- bismuthinite (bismuth trisulfide), ε_[001] = -2.4%, uniaxial: HSE06+D3(BJ) computed band-gap energy 1.77 eV; vs measured: unstrained Bi2S3 (Pnma): band gap 1.26 eV (powder, 295 K, diffuse reflectance)
- LiPtScSi (F-43m), +2% biaxial (001) strain at constant perpendicular cell length: HSE06 hybrid DFT computed band-gap energy 1.48 eV
- Cl4HgTi2 (C2/m), under 2 GPa: HSE06 hybrid DFT computed band-gap energy 0.51 eV
- half-Heusler PtSnTi: HSE06 hybrid DFT computed band-gap energy 1.32 eV